Computed values

Measurements on Cr3Pt (Pm-3n) find a volume of 13.03 Å³/atom (diffraction). With optPBE-vdW, we obtain for A15 Cr3Pt [Pm-3n, cubic] a volume of 12.8 Å³ per atom.

With rev-vdW-DF2, we obtain for V2CAs2 [R-3m, rhombohedral] (-0.75% (0001) biaxial strain) a volume of 14.6 Å³ per atom.